Compound, Symmetry, System, Functional, Remark, Result, measured
Zr2PdNiCu2Ga2, #115, "Al_Ga center, 1 of 8 replaced", PBEsol, -, D(E) averaged from about 0.4 eV below to about 0.4 eV above EF 0.421 states/eV per atom, -
titanium tantalum aluminum carbide (Ti6TaAlC4), #187, "neutral H_i center, 48-atom supercell", HSE06, -, D(E) averaged from about 0.4 eV below to about 0.4 eV above EF 0.346 states/eV per atom, -
hafnium titanium niobium nitride (HfTiNbN3), #156, "(11-20) surface plane, 6.2 Å thick", r²SCAN, -, E_vac − EF 3.2 eV, -
silver monochloride, #160, "neutral V_Cl center (site 2 of 3), 24-atom supercell", HSE06, -, calculated max. energy gap near EF 2.542 eV; calculated energy gap between occupied and unoccupied states 0.000 eV, "undoped AgCl (rock salt, Fm-3m): band gap 3.25 eV (indirect)"
Pd-In compound PdIn2, #140, "(100) surface plane, 9.8 Å thick", PBEsol, -, surface energy 1.0 J/m², -
Y2ZrSb3, I4/mmm, -, r²SCAN, -, lattice parameter a 4.298 Å; c 18.19 Å, -
Sc-Pt-Ga-Al compound ScPtGaAl, #36, "(110) surface plane, 11.5 Å thick", optB88-vdW, -, D(E) averaged from about 0.2 eV below to about 0.2 eV above EF 0.547 states/eV per atom, -
trilithium tantalate, #12, "neutral V_O center (next to 5 Li and 1 Ta), 48-atom supercell", mBEEF, -, calculated max. energy gap near EF 2.608 eV; calculated energy gap between occupied and unoccupied states 0.368 eV, "undoped Li3TaO4 (alloy, Fm-3m): band gap 4.65 eV"
titanium manganese oxide (TiMnO4), #13, -, r²SCAN, not the ground state, V/N 10 A^3/atom, -
ordered In0.5Ga0.5As, #121, "Sn_In center (site 1 of 2), 1 of 8 replaced", r²SCAN, doubtful, substitution energy E_sub 1.2 eV, -
Au8Ga2Sb, C2/m, "(110) surface, 3.7 Å film", PET-OMAD-S (machine-learned potential), -, surface energy 0.9 J/m², -
Ti-Co-Cu compound Ti3Co4Cu, #166, -, r²SCAN, -, lattice parameter a 4.092 Å; c 20.12 Å, -